[PET-MAD-S 1.6 (machine-learned potential)] Al3LaSi in I4mm, no. 107 (remark: without LO-TO splitting): highest phonon wavenumber at q = 0 (without LO–TO splitting) = 367 cm-1
[GGA-PBEsol] Mg4S3Se2Zn in R3m, no. 160 (remark: without LO-TO splitting): highest phonon wavenumber at q = 0 (without LO–TO splitting) = 393 cm-1
[SevenNet-l3i5 (machine-learned potential)] BiIrO6Pb2 in R-3, no. 148 (remark: without LO-TO splitting): highest phonon wavenumber at q = 0 (without LO–TO splitting) = 607 cm-1
[PET-OMat-S (machine-learned potential)] LaNi4Zn2 in I4/mmm (remark: without LO-TO splitting): highest phonon wavenumber at q = 0 (without LO–TO splitting) = 254 cm-1
[rVV10] carbon dioxide in P42/mnm, no. 136, at 2 GPa (remark: without LO-TO splitting): highest phonon wavenumber at q = 0 (without LO–TO splitting) = 2279 cm-1; vs experiment: CO2 (alpha-CO2 (cubic), Pa-3): highest zone-centre phonon = 2344 cm⁻¹ (film, 65 K, infrared transmission spectroscopy)
[GGA-PBEsol] Ba2CuIr in R3m, no. 160, (0001) in-plane biaxial strain of +1.5%, no out-of-plane cell relaxation (remark: without LO-TO splitting): highest phonon wavenumber at q = 0 (without LO–TO splitting) = 177 cm-1
[rVV10] As2OSe2 in C2/m, no. 12 (remark: without LO-TO splitting): highest phonon wavenumber at q = 0 (without LO–TO splitting) = 580 cm-1
[r²SCAN] Cl2KTl in R-3m, no. 166 (remark: without LO-TO splitting): highest phonon wavenumber at q = 0 (without LO–TO splitting) = 153 cm-1
[r²SCAN] strontium dichloride in P42/mnm, no. 136 (remark: without LO-TO splitting): highest phonon wavenumber at q = 0 (without LO–TO splitting) = 235 cm-1
[PET-OMat-S (machine-learned potential)] Nb2PdSi2 in Immm, -1.5% uniaxial strain along [100] (remark: without LO-TO splitting): highest phonon wavenumber at q = 0 (without LO–TO splitting) = 482 cm-1
[SevenNet-l3i5 (machine-learned potential)] InMgPt2 in I4/mmm, no. 139, +1.5% equibiaxial strain in (001) (remark: without LO-TO splitting): highest phonon wavenumber at q = 0 (without LO–TO splitting) = 253 cm-1
[r²SCAN] RbCdInCl6 in P312 (remark: without LO-TO splitting): highest phonon wavenumber at q = 0 (without LO–TO splitting) = 268 cm-1
[GGA-PBEsol] CuHfInNi in F-43m, no. 216, -3% equibiaxial strain in (001) (remark: without LO-TO splitting): highest phonon wavenumber at q = 0 (without LO–TO splitting) = 196 cm-1
[r²SCAN+D4] ZnAlBO4 in I-4, +1.6% biaxial strain in the (001) plane, other dimensions held (remark: without LO-TO splitting): highest phonon wavenumber at q = 0 (without LO–TO splitting) = 917 cm-1
[r²SCAN] La3LuAu4O4 in I4mm (remark: without LO-TO splitting): highest phonon wavenumber at q = 0 (without LO–TO splitting) = 562 cm-1
[GGA-PBEsol] Cd2HgS6Zn3 in P3m1, no. 156, -1% equibiaxial strain in (10-10) (remark: without LO-TO splitting): highest phonon wavenumber at q = 0 (without LO–TO splitting) = 341 cm-1
[r²SCAN] Au3Cu5 in Cmmm, no. 65, -2.4% equibiaxial strain in (001) (remark: without LO-TO splitting): highest phonon wavenumber at q = 0 (without LO–TO splitting) = 219 cm-1
[HSE] IrNiPt2Ta2Zn2 in C222, no. 21, +1.6% equibiaxial strain in (001) (remark: without LO-TO splitting): highest phonon wavenumber at q = 0 (without LO–TO splitting) = 230 cm-1
[HSE] Pb4Se2STe in Cm (remark: without LO-TO splitting): highest phonon wavenumber at q = 0 (without LO–TO splitting) = 170 cm-1
[rVV10] ScGaSb2Te6 in R3m (remark: without LO-TO splitting): highest phonon wavenumber at q = 0 (without LO–TO splitting) = 208 cm-1
[GGA-PBEsol] PdPtZnZr in Imm2, no. 44, lattice parameters set to ZrPtNiZn values (remark: without LO-TO splitting): highest phonon wavenumber at q = 0 (without LO–TO splitting) = 217 cm-1
[GGA-PBEsol] antifluorite Li2Te in Fm-3m, -1% biaxial strain in the (001) plane (remark: without LO-TO splitting): highest phonon wavenumber at q = 0 (without LO–TO splitting) = 314 cm-1
[GGA-PBEsol] Al3Bi2GaSb2 in Fmm2, no. 42 (remark: without LO-TO splitting): highest phonon wavenumber at q = 0 (without LO–TO splitting) = 313 cm-1
[HSE] A15 trichromium silicide (remark: without LO-TO splitting): highest phonon wavenumber at q = 0 (without LO–TO splitting) = 440 cm-1
[r²SCAN] Co2Ge2Zr in I4/mmm, no. 139, +0.8% equibiaxial strain in (110) (remark: without LO-TO splitting): highest phonon wavenumber at q = 0 (without LO–TO splitting) = 330 cm-1
[PET-OMat-S (machine-learned potential)] ordered HgS0.25Te0.75 in Cm, no. 8 (remark: without LO-TO splitting): highest phonon wavenumber at q = 0 (without LO–TO splitting) = 222 cm-1
[HSE] IrMgRuTi in F-43m, no. 216, -1% equibiaxial strain in (111) (remark: without LO-TO splitting): highest phonon wavenumber at q = 0 (without LO–TO splitting) = 362 cm-1
[GGA-PBEsol] InN3W in R3c, no. 161, lattice parameters set to YWN3 values (remark: without LO-TO splitting): highest phonon wavenumber at q = 0 (without LO–TO splitting) = 910 cm-1
[r²SCAN] CuGaNi2 in P4/mmm, no. 123 (remark: without LO-TO splitting): highest phonon wavenumber at q = 0 (without LO–TO splitting) = 277 cm-1
[r²SCAN] Ba2IrO4 in I4/mmm, no. 139, shear strain of +2.4% between the [100] and [001] directions (remark: without LO-TO splitting): highest phonon wavenumber at q = 0 (without LO–TO splitting) = 551 cm-1
[GGA-PBEsol] Li4Cu in I4/mmm (remark: without LO-TO splitting): highest phonon wavenumber at q = 0 (without LO–TO splitting) = 354 cm-1
[r²SCAN+rVV10] BaBi2S4 in R-3m, no. 166 (remark: without LO-TO splitting): highest phonon wavenumber at q = 0 (without LO–TO splitting) = 267 cm-1